Simulation summary

Experimentally, undoped CuInSe2 (chalcopyrite, I-42d) has a band gap of 1.0 eV (direct). r²SCAN0 gives Sb_In in α-CuInSe2 (site fraction 1/8) a theoretical maximum bandgap in the neighbourhood of the Fermi energy of 1.228 eV and a theoretical electronic gap between occupied and empty levels of 1.228 eV.
Experimentally, undoped TlSbSe2 (monoclinic, P21) has a band gap of 0.82 eV (single crystal). r²SCAN predicts that neutral V_Se (site 3 of 4) in TlSbSe2 [P1] (32-atom supercell) has a theoretical maximum bandgap in the neighbourhood of the Fermi energy of 0.703 eV and a theoretical electronic gap between occupied and empty levels of 0.703 eV.
r²SCAN gives Sn substituting for In in Sc2InGaN4 [R3m] (1 in 4) a theoretical maximum bandgap in the neighbourhood of the Fermi energy of 1.206 eV and a theoretical electronic gap between occupied and empty levels of 0.000 eV.
HSE06 gives Na2FeBr4 [Cmmm] (remark: doubtful) a theoretical maximum bandgap in the neighbourhood of the Fermi energy of 3.910 eV and a theoretical electronic gap between occupied and empty levels of 3.910 eV.
r²SCAN+D3(BJ) predicts that Ge_Ga (site 2 of 8) in ordered GaSe0.625S0.375 [P3m1] (site fraction 1/24) has a theoretical maximum bandgap in the neighbourhood of the Fermi energy of 0.683 eV and a theoretical electronic gap between occupied and empty levels of 0.000 eV.
r²SCAN predicts that Hf_Ba in Ruddlesden-Popper Ba2ZrO4 [I4/mmm] (site fraction 1/10) (remark: doubtful: the moment doesn't fit the electron count, so bands are partly filled on this k-mesh) has a theoretical maximum bandgap in the neighbourhood of the Fermi energy of 3.844 eV and a theoretical electronic gap between occupied and empty levels of 0.000 eV.
In experiments on undoped Ag2In2SiSe6 (Cc), the optical gap is 1.72 eV (single crystal, 200 K). HSE06 gives Ga_In (site 1 of 2) in Ag2In2SiSe6 [Cc] (site fraction 1/8) a theoretical maximum bandgap in the neighbourhood of the Fermi energy of 1.481 eV and a theoretical electronic gap between occupied and empty levels of 1.481 eV.
MVS predicts that Fr3Cu3As2 [R-3m] has a theoretical maximum bandgap in the neighbourhood of the Fermi energy of 1.604 eV and a theoretical electronic gap between occupied and empty levels of 1.604 eV.
r²SCAN gives C_N (site 2 of 8) in ordered Sc0.5In0.5N [R3m] (site fraction 1/24) a theoretical maximum bandgap in the neighbourhood of the Fermi energy of 0.977 eV and a theoretical electronic gap between occupied and empty levels of 0.000 eV.
HSE06 predicts that CdZn6S7 [C2] has a theoretical maximum bandgap in the neighbourhood of the Fermi energy of 3.125 eV and a theoretical electronic gap between occupied and empty levels of 3.125 eV.
HSE06 gives neutral Te_Cd (site 3 of 3) in Cd5ZnSe5Te [P3] (36-atom supercell) a theoretical maximum bandgap in the neighbourhood of the Fermi energy of 1.263 eV and a theoretical electronic gap between occupied and empty levels of 1.263 eV.
HSE06 gives majindeite (Mg2Mo3O8) (remark: doubtful: a label or description may not fit the structure that was computed) a theoretical maximum bandgap in the neighbourhood of the Fermi energy of 1.927 eV and a theoretical electronic gap between occupied and empty levels of 1.927 eV.
In experiments on Mg0.25Zn0.75O (alloy, wurtzite, P63mc), the band gap is 3.8 eV (film, 300 K, optical absorption). HSE06 gives N_O (site 1 of 4) in ordered Mg0.25Zn0.75O [Pmc21] (with 12.5% nitrogen) (remark: doubtful: the k-mesh, or the interpolation on it, may be too coarse) a theoretical maximum bandgap in the neighbourhood of the Fermi energy of 1.862 eV, a net spin magnetisation per cell of 0.500 Bohr magnetons and a largest on-site spin moment of 0.245 Bohr magnetons.
When undoped SnSe2 (1T layered hexagonal (trigonal), P-3m1) is measured, the band gap is 1.0 eV (optical absorption). HSE06 predicts that Pd_Sn in CdI2-type SnSe2 (site fraction 1/9) has a theoretical maximum bandgap in the neighbourhood of the Fermi energy of 1.391 eV and a theoretical electronic gap between occupied and empty levels of 1.391 eV.
r²SCAN+rVV10 gives As_Te (site 1 of 4) in Sn3Ge4S3Te4 [Cm] (with 8.33% arsenic) a theoretical maximum bandgap in the neighbourhood of the Fermi energy of 0.219 eV and a theoretical electronic gap between occupied and empty levels of 0.000 eV.
DD-RSH-CAM predicts that Sb_Ca in CaMnF6 [Fm-3m] (site fraction 1/4) has a theoretical maximum bandgap in the neighbourhood of the Fermi energy of 9.322 eV, a theoretical electronic gap between occupied and empty levels of 9.322 eV, a net spin magnetisation per cell of 15 Bohr magnetons and a largest on-site spin moment of 3.874 Bohr magnetons.